Computed values

With r²SCAN+D3(BJ), we obtain for Ca substituting for Mg in MgLa2PtO6 (P21/c) (1 in 4) a calculated largest energy gap near the Fermi level of 2.434 eV and a calculated electronic gap between occupied and empty levels of 2.434 eV.
With DFT (r2SCAN), we obtain for a (100)-oriented surface of Ga3NPAs (Imm2) (5.5 Å thick layer) an IP of 4.88 eV.
Calculations on Pd6ZnBi (P4/mmm) with optB88-vdW yield a mean density of states in a window of roughly ±0.4 eV centred on EF of 0.670 states/eV per atom.
Calculations on SrScCuSeTe2 (Cmcm) with DFT (r2SCAN) yield a directionally averaged hole effective mass (harmonic mean) of 0.341 m_e.
Calculations on ZrTiWSi2 (Cmmm) with LDA (VWN) yield a mean density of states in a window of roughly ±0.4 eV centred on EF of 0.443 states/eV per atom.
Calculations on ZrIr2 (I41/amd) with DFT-PBEsol yield a calculated band gap of 0.00 eV. In experiments on ZrIr2 (Fd-3m), the band gap is 0 eV (a metal, no gap).
With hybrid DFT (HSE06), we obtain for the (110) surface of KAt (Fm-3m) (12.7 Å film) a surface energy per unit area of 0.16 J m-2.
With DFT (r2SCAN), we obtain for a neutral V_Hf center (site 3 of 3) in ScHf5N6 (C2/m) (36-atom host supercell) a mean density of states in a window of roughly ±0.4 eV centred on EF of 0.211 states/eV per atom.
Calculations on a Mn_Ni center (next to 12 Ni) in Ni3Fe (P4/mmm) (1 out of 24) with DFT (r2SCAN) yield a cell parameter a of 2.491 angstrom, a lattice constant c of 7.048 angstrom, a doped-site bond distance d_avg, averaged over the 12 nearest neighbours of 2.511 angstrom and a relative change in volume per atom of 0.877 %.
With DFT (r2SCAN), we obtain for a (110)-oriented surface of LaScAl2 (P4/mmm) (10.0 Å thick layer) a ⟨dNN⟩ of 3.005 angstrom, a distance between the top and bottom atomic planes of the slab of 8.212 angstrom and a shortest interatomic distance d_min of 2.894 angstrom.
Calculations on a (010)-oriented surface of BiIn3S6 (P21/m) (3.9 Å thick layer) with hybrid DFT (HSE06) (remark: doubtful: it includes the strain energy of another functional's geometry) yield a surface energy per unit area of 0.22 J m-2.
Calculations on a (110)-oriented surface of ordered Ba0.5Sr0.5Te (P4/mmm) (17.0 Å thick layer) with DFT-PBEsol yield a surface energy per unit area of 0.29 J m-2.